Crystal, Symmetry, System, lab value, Functional, Remark, Vacuum work function [eV]
LiLaSb2, "P4/nmm, no. 129", "(100)-oriented surface, slab thickness = 8.7 Å", -, vdW-DF-cx, -, 3.8
In, I4/mmm, "(001) surface, 9.1 Å film", "In (tetragonal, I4/mmm): work function = 4.12 eV", r2SCAN, -, 4.0
MnP-type CrP, Pnma, "(010) surface, 7.5 Å film", -, r2SCAN, doubtful, 4.6
ordered PtGe0.5Si0.5, "Pmn21, no. 31", "(100)-oriented surface, slab thickness = 5.5 Å", -, PBE, -, 4.8
β-brass (CuZn), Pm-3m, "(110) surface, 8.2 Å film", -, PBEsol, -, 4.7
SnSi2CGe2, Imm2, "(100) surface, 5.6 Å film", -, r2SCAN+rVV10, -, 5.0
TiGeSi, "C2/c, no. 15", "(001)-oriented surface, slab thickness = 6.5 Å", -, PBE, -, 3.9
GaSb, -, "(110) film, about 9 Å thick, with N for the outermost Sb", -, r2SCAN, -, 5.0
rock-salt TaC, Fm-3m, "(001) surface, 8.9 Å film", "work function = 4.3 eV ((001) face, experiment quoted from Aizawa)", PBE, -, 3.5
NbMnGe, "P-62m, no. 189", "(10-10)-oriented surface, slab thickness = 5.5 Å", -, PBE, -, 3.8
ZrSiTe, "P4/nmm, no. 129", "(100)-oriented surface, slab thickness = 14.9 Å", -, PBE, -, 4.2
PtSn4, "Ccce, no. 68", "(001)-oriented surface, slab thickness = 9.8 Å", "PtSn4 (orthorhombic PtSn4, Ccce): work function = 4.7 eV (film, (010) face, photoemission secondary electron cut-off)", LDA, -, 4.5
MnBi2Te4, -, "neutral Bi antisite on the Te site (Bi_Te) (next to 3 Mn) in a sheet, biaxial strain ε_∥ = +0.8%, cell size 28 atoms", -, WC, doubtful, 4.3
Ag2In3, P-3m1, "(0001) surface, 5.8 Å film", -, LDA, doubtful, 4.3
MoPt2, -, "film with its surfaces parallel to the (001) planes, film thickness ~12 Å", -, PBE, -, 5.1
HfZrN, "Pmn21, no. 31", "(100)-oriented surface, slab thickness = 8.2 Å", -, r2SCAN+SOC, -, 3.2
ordered Ta0.5Nb0.5N, "P-6m2, no. 187", "(11-20)-oriented surface, slab thickness = 5.9 Å", -, PBE, -, 4.2
Ag2NiSn, "P4/nmm, no. 129", "(100)-oriented surface, slab thickness = 6.2 Å", -, PBE, -, 4.5
MoTe2, "P21/m, no. 11", "ultrathin sheet, 2 ML", "MoTe2 (1T' (monoclinic), P21/m): work function = 4.5 eV (film, UPS)", LDA, -, 4.7
TaWSi4, Cmmm, "(100) surface, 4.6 Å film", -, PBEsol, -, 4.5
Ti, -, "film with its surfaces parallel to the (11-20) planes, thickness ~7 Å, Al replacing the outermost Ti atoms", -, PBE, -, 4.4
PtNi2Al3, "Cmmm, no. 65", "(100)-oriented surface, slab thickness = 6.2 Å", -, PBEsol, -, 4.8
LuAuGe, "P63mc, no. 186", "(11-20)-oriented surface, slab thickness = 4.4 Å", -, PBE, -, 4.2
ZrTaSi4, "F222, no. 22", "(110)-oriented surface, slab thickness = 6.4 Å", -, PBE, -, 4.2